DFT results

With PET-OMAD-S (machine-learned potential), we obtain for InGa4As3NSb [Cm] a shear modulus (Hill average) of 35.66 GPa, a Young's modulus (Hill average) of 91.14 GPa, a highest zone-centre vibration of the computed cell of 538.7 cm⁻¹, an energy of mixing from InGa4As4Sb and InGa4N4Sb in the Cm structure of 43.69 meV/atom, a Poisson's ratio (Hill average) of 0.278 and a Vickers hardness (empirical estimate) of 5.384 GPa.

With PBEsol, we obtain for Cu2ZnI4 [I-42m] a calculated smallest direct gap of 1.661 eV. Experimentally, Cu2ZnI4 (I-42m) has a band gap of 3.1 eV (film, optical absorption).

With r²SCAN, we obtain for Li2SnPbBr6 [Pm] a volume of 32.4 Å³ per atom.

With optB88-vdW, we obtain for NaAuPbTe2 [P2/c] (remark: doubtful) a mean electron mass of 0.23 electron masses.

Calculations on BaP2 [I41/amd] with HSE06 (remark: doubtful) yield a density of states within about 0.2 eV of the Fermi level of 0.223 states/eV per atom.

Calculations on VCr2 [Fd-3m] with MACE-MPA-0 (machine-learned potential) yield a volume of 12.6 Å³ per atom.

With r²SCAN, we obtain for rutile PbO2 (+1.5% uniaxial strain along [100]) (remark: without LO-TO splitting) a top optical phonon of 636 cm⁻¹. In experiments on unstrained PbO2 (P42/mnm), the highest zone-centre phonon is 653 cm⁻¹ (Raman).

Calculations on ScGe2SbTe5 [Cm] with optB88-vdW yield a volume of 32.0 Å³ per atom.

Calculations on RhRu [Pm-3m] with rVV10 (remark: doubtful; without LO-TO splitting) yield a top optical phonon of 163 cm⁻¹.

Calculations on Ga4N3As [P3m1] with MS-PBEl yield a calculated band gap of 0.00 eV.

Calculations on K2CdZrO4 [I-4] with DD-r²SCANH yield a calculated smallest direct gap of 6.337 eV.

Calculations on Ti2N [P-3m1] with BEEF-vdW yield a volume of 12.5 Å³ per atom. Measurements on Ti2N (I41/amd) find a volume of 12.58 Å³/atom (diffraction).